DFT results

Task: estimate the HSE06 result for BaGe2As2 (#105).
Answer: computed Eg 0.70 eV

Task: estimate the anisotropic Eliashberg theory in r²SCAN result for TiV4C5 (#166) (spin-orbit: if heavy).
Answer: anisotropic Migdal–Eliashberg critical temperature Tc (r²SCAN, SOC-corrected where applicable) 10.4 K

Q: What does HSE06 give for BaCu2O4 (#128)?
A: The net magnetic moment μ is 0.00 μB/atom.

Q: What does HSE06 give for TiGe3O8 (#65)?
A: The computed Eg is 3.49 eV.

Q: What does HSE06 give for Ga3AlO6 (#148)?
A: The net magnetic moment μ is 0.00 μB/atom.

Q: What does PBEsol give for Ca7Si16O39 (#146)?
A: The total (electronic + ionic) dielectric constant is 5.3.

Q: What does r2SCAN give for CdZn3Te4 (#215)?
A: The net magnetic moment μ is 0.00 μB/atom.

Q: What does Boltzmann equation in r²SCAN, with Nb's mass set to 58.9 give for lithium niobite (LiNbO2) (temperature: 300, mass of: Nb, mass: 58.9)?
A: The share of κ_lat due to interband phonon tunnelling at 300 K (r2SCAN, Boltzmann equation, mass substitution on one element) is 1.00 %, the r2SCAN BTE 4ph share of heat-carrying phonon scattering at T = 300 K with mass substitution on one element is 24.0 %, the phonon MFP at 50% κL accumulation at 300 K from the r2SCAN BTE with the atomic mass of one element modified is 16.4 nm, the lattice thermal conductivity along the a axis at 300 K from the Boltzmann transport equation in r2SCAN with the atomic mass of one element changed is 24.19 W m⁻¹ K⁻¹, the phonon thermal conductivity along the b axis at T = 300 K from r²SCAN Boltzmann transport calculations with the mass of one atomic species modified is 24.19 W m⁻¹ K⁻¹ and the c-axis lattice thermal conductivity at 300 K from the Boltzmann transport equation in r2SCAN with the atomic mass of one element altered is 5.83 W m⁻¹ K⁻¹.

Task: estimate the r2SCAN result for ZrNb7 (#123).
Answer: net magnetic moment μ 0.00 μB/atom

Task: estimate the r2SCAN result for Cu3Sn2Sb (P63/mmc).
Answer: shear modulus 34 GPa and Young's modulus of elasticity 91 GPa

Task: estimate the HSE06 with spin-orbit coupling where it matters, averaged at 300 K result for TlSn2Br5 (#33).
Answer: HSE06 mean hole effective mass mh* 1.66 m₀

Q: What does r2SCAN give for Ga2GeO5 (P2/m)?
A: The shear modulus is 89 GPa and the Young's modulus of elasticity is 231 GPa.

Q: What does r²SCANh give for MoO3 (molybdic oxide) (#2)?
A: The net magnetic moment μ is 0.00 μB/atom.

Q: What does HSE06 give for Mg2Zr2(TeO6)(BO3)2 (#5)?
A: The computed Eg is 5.16 eV.

Q: What does HSE06 give for Cd3I5Cl (#157)?
A: The computed Eg is 3.41 eV.

Q: What does PBEsol, with HSE06's band energies give for HgZn3S4 (#215) (carriers: electrons)?
A: The μn from full matrix elements, maximum over axes is 410 cm2/V·s, the weighted electron mobility μ(m*_DOS/me)^(3/2) is 31 cm2/V·s, the τm (electrons) is 44 fs, the absolute value of the Seebeck coefficient S at n = 10¹⁸ cm⁻³ (n-type, same model) is 240 μV/K, the acoustic phonon contribution to electron resistivity (to the nearest 5%) is 0.00 % and the HSE06 electron DOS effective mass is 0.18 m₀.

Task: estimate the r2SCAN result for Ca3MgGeN4(111) (#52).
Answer: surface energy 1.22 J/m2

Q: What does r²SCAN+DMFT at 600 K, paramagnetic, with an assumed rate for phonons give for RuO2 (ruthenium oxide) (#205) (remark: with mostly assumed scattering)?
A: The ρ(T = 600 K) calculated within DMFT is 96 μΩ cm and the DMFT Seebeck coefficient at 600 K is 6 μV/K.

In experiments on VO2 (P42/mnm), the volume is 9.77 Å³/atom (diffraction).
Q: What does SCAN give for tetragonal rutile vanadium(IV) oxide?
A: The atomic volume is 9.8 Å³ per atom.

As measured, V2O5 (α, Pmmn) has a density of 3.4 g/cm³.
Q: What does r²SCAN+U+rVV10 give for V2O5 (vanadia) (#11) (treated as non-magnetic)?
A: The mass density is 3.35 g/cm³.

Task: estimate the r2SCAN result for Ti3O4F (#71) (remark: the magnetic order is undecided).
Answer: net magnetic moment μ 0.11 μB/atom

In the lab, CuO (C2/c) shows a volume of 10.11 Å³/atom (diffraction).
Q: What does r²SCAN+U give for monoclinic copper(II) oxide (#15)?
A: The atomic volume is 10.7 Å³ per atom.

Q: What does r2SCAN give for MoO2Br2 (Cm)?
A: The mass density is 3.36 g/cm³ and the cohesive energy (E_coh) is 4.16 eV atom⁻¹.

Task: estimate the r²SCAN+U result for FeGaRh2O6 (#146).
Answer: energy gain of the FM state over the most stable alternative spin configuration -2 meV per magnetic atom